1. CoPt2Pd5 (I4/mmm, No. 139), spins alternating (001) planes: DFT (PBEsol) volume 14.2 A^3/atom
2. TaTe2 (R3m, No. 160), at 6 GPa: r2SCAN+D3(BJ)-ATM electronic density of states near the Fermi level (within about 0.2 eV) 0.784 states/eV per atom, Fermi-surface average of vF 3.021 10⁵ m/s
3. AlMnPd6 (P4/mmm): MACE-MPA-0 (machine-learned potential) elastic tensor component C44 79.33 GPa, ν_VRH 0.347, isotropic aggregate VP 4.604 km s⁻¹, transverse sound velocity vt of the polycrystalline aggregate 2.226 km s⁻¹, elastic-constant Debye temperature TD 300.8 K
4. Pb3SnZn2Te6 (P3m1, No. 156): OFR2 electronic density of states near the Fermi level (within about 0.4 eV) 0.189 states/eV per atom
5. Ni2SnSb (P-6m2, No. 187), +0.75% biaxial strain in the (11-20) plane: r2SCAN meta-GGA volume 17.1 A^3/atom
6. MgGeF6 (P-31c, No. 163): HSE06+BSE Eb (lowest direct exciton) 2.586 eV, energy of the first bright exciton 6.435 eV, photon energy at which the absorption coefficient reaches 10 μm⁻¹ 6.304 eV, R at 589 nm 3.868 %, refractive index n (λ = 589 nm) 1.490
7. BaCa3Rh6Cu2 (R3m, No. 160), -1.2% uniaxial strain along [0001]: DFT (PBEsol) volume 17.4 A^3/atom
8. Zr3IrCo2 (P-3m1, No. 164): r2SCAN meta-GGA (remark: not the ground state; doubtful) net magnetic moment μ 0.46 Bohr magnetons per atom
9. La2Si2O7 (P21, No. 4): r2SCAN meta-GGA static εr 46.9
10. CaMnF6 (Fm-3m, No. 225): WC+U maximum atom-resolved spin moment 2.663 Bohr magnetons
11. cristobalite-type GeO2 (P41212, No. 92): MVS computed min. direct gap 4.632 eV; vs experimental value: GeO2 (rutile, P42/mnm): band gap 4.68 eV (10 K, optical absorption)
12. As2SO2 (P1, No. 1), P1 order with 44% unlike pairs: r2SCAN+D3(BJ) volume 19.7 A^3/atom
13. MnFe2Ga (P4/mmm, No. 123): DFT-LDA computed band-gap energy 0.00 eV
14. TaWIrPt5 (Amm2, No. 38), on the lattice of TaWIrCo5: DFT-LDA electronic density of states near the Fermi level (within about 0.2 eV) 0.609 states/eV per atom
15. 1T-WS2 (P-3m1): r2SCAN+rVV10 compression modulus 52 GPa; vs experimental value: WS2 (P63/mmc): bulk modulus 61 GPa
16. NbVO5 (P4/nmm), on the lattice of NbPO5: r2SCAN meta-GGA computed band-gap energy 1.99 eV